At the Boltzmann equation in the hybrid HSE06 level, CuBe2BSe4 (I-42m, No. 121) (temperature: 300) shows a mean lattice thermal conductivity in HSE06 at 300 K of 18.4 W/(m K), a lattice thermal conductivity in its worst direction at 300 K by the Boltzmann equation in HSE06 of 18.22 W/(m K), a ratio of the best direction's lattice thermal conductivity to the worst's at 300 K by the Boltzmann equation in HSE06 of 1.03, a mean width of the phonons, as a share of their frequency, at 300 K by the Boltzmann equation in HSE06 of 0.62 % and a share of the lattice thermal conductivity that is tunnelling between modes at 300 K by the Boltzmann equation in HSE06 of 0.61 %. According to r2SCAN+rVV10, ordered W0.5Mo0.5Se2 (P-6m2, No. 187) has a volume of 20.7 Å³/atom. At the Boltzmann equation in r2SCAN+rVV10, with Se's mass set to 32.1 level, Hg2CdZnSe4 (P-42m, No. 111) (temperature: 300, mass of: Se, mass: 32.1) shows a mean lattice thermal conductivity at 300 K by the Boltzmann equation in r2SCAN, with one element's mass changed of 0.81 W/(m K), a lattice thermal conductivity in its best direction at 300 K by the Boltzmann equation in r2SCAN, with one element's mass changed of 0.93 W/(m K), a lattice thermal conductivity in its worst direction at 300 K by the Boltzmann equation in r2SCAN, with one element's mass changed of 0.57 W/(m K), a ratio of the best direction's lattice thermal conductivity to the worst's at 300 K by the Boltzmann equation in r2SCAN, with one element's mass changed of 1.63, a mean lattice thermal conductivity with one isotope of each element at 300 K by the Boltzmann equation in r2SCAN, with one element's mass changed of 0.83 W/(m K) and a mean width of the phonons, as a share of their frequency, at 300 K by the Boltzmann equation in r2SCAN, with one element's mass changed of 4.78 %. According to r2SCAN+rVV10, Cu2CdGeTeSe3 (Cm, No. 8) has an energy of formation of -0.34 eV/atom. At the r2SCAN, for the best-conducting or the mean polarisation level, VRu2Rh8Ir (Pmm2, No. 25) shows an energy of the lowest plasmon for the best-conducting or the mean polarisation of 9.66 eV. Experiment gives Ru2TiGe (Fm-3m) a thermal conductivity of 11.2 W/(m K) (polycrystal, 300 K, less the electrons' part, PPMS thermal transport). According to r2SCAN+rVV10, Ru2TiGe (P4/mmm, No. 123) (remark: without scattering by electrons; metallic, and in good metals electrons carry most of the heat; the lattice part leaves out scattering by electrons, so may be too high) has a lattice thermal conductivity along a at 300 K by the Boltzmann equation in r2SCAN of 19.28 W/(m K), a lattice thermal conductivity along b at 300 K by the Boltzmann equation in r2SCAN of 19.28 W/(m K), a lattice thermal conductivity along c at 300 K by the Boltzmann equation in r2SCAN of 13.96 W/(m K), a mean lattice thermal conductivity with one isotope of each element at 300 K by the Boltzmann equation in r2SCAN of 20.44 W/(m K) and a lattice thermal conductivity in its best direction at 300 K by the Boltzmann equation in r2SCAN of 19.28 W/(m K). At the r²SCAN level, TaWN (P4/nmm, No. 129) shows an energy of formation of -0.83 eV/atom. According to r2SCAN+rVV10 with independent particles and HSE06's gap, where absorption reaches 1 per μm, Rb2Te2 (Pbam, No. 55) (remark: by direct transitions alone, 0.39 eV above the indirect gap) has a photon energy at which absorption reaches 1 per μm of 1.30 eV. According to r2SCAN+U, CuGeF6 (P-1, No. 2) (remark: the magnetic order is undecided) has a net moment of 0.00 μB/atom. At the r²SCAN level, Ag2AuSn5P6 (I-42m) (temperature: 300) shows a share of the heat-carrying phonons' scattering that is by four-phonon collisions at 300 K by the Boltzmann equation in r2SCAN of 34.2 % and a free path beyond which half of the heat is carried at 300 K by the Boltzmann equation in r2SCAN of 16.5 nm. At the r²SCAN level, TcRh (Pmma, No. 51) shows a net moment of 0.00 μB/atom. According to r2SCAN+rVV10, WMoTeSe3 (Pmn21, No. 31) has an energy of formation of -0.55 eV/atom. According to an optimally tuned hybrid (PBE-based, with a spin-orbit correction), W2Si3O12 (P1) has a calculated excess of the least direct gap over the band gap, by the optimally tuned hybrid of 0.01 eV. According to r2SCAN+U, NaMn2FeO6 (C2/m, No. 12) (remark: the magnetic order is undecided) has a largest atomic moment of 3.95 μB, a magnetisation of 0.09 T and a lead of parallel spins over the best other order of -41 meV per magnetic atom. At the r2SCAN+U level, Cu3In2GaO6 (P63/mcm, No. 193) shows a bulk modulus of 149 GPa. Experimentally, SrCrF4 (I-4c2) has a density of 4.11 g/cm³ (direct density measurement). At the r2SCAN+U level, SrCrF4 (I4/mcm) shows a density of 4.07 g/cm³ and an energy above competing phases of -6 meV/atom. At the r²SCAN level, ScTiBe10 (P6/mmm, No. 191) shows a volume of 9.9 Å³/atom. At the r2SCAN+rVV10 level, Li7Mg6Pd6AgSn7 (R3, No. 146) (wavelength: 633, thickness: 10) shows a redness a* of 44, a yellowness b* of -22, a chroma C* of 50, a share of sunlight that a flat surface absorbs of 33 %, a transmittance of daylight through a film 10 nm thick of 77 % and a width of the hyperbolic range of photon energy of 0.00 eV. According to r2SCAN+rVV10, Cu2B3N3I2 (P321) has a net moment of 0.00 μB/atom. According to r²SCAN, Be2ScSbO6 (R-3, No. 148) has a volume of 10.0 Å³/atom. At the r2SCANh level, BaNbO2N (P31, No. 144) shows a net moment of 0.00 μB/atom. At the r²SCAN level, Sr4CdSi (P21/m, No. 11) shows a shear modulus of 13 GPa and a Young's modulus of 34 GPa. According to HSE, SrIn2AsP (P63mc, No. 186) has a calculated band gap of 0.65 eV. At the r²SCAN level, Ca2Pb(100) (Pnma, No. 62) shows an ionization energy of 2.70 eV.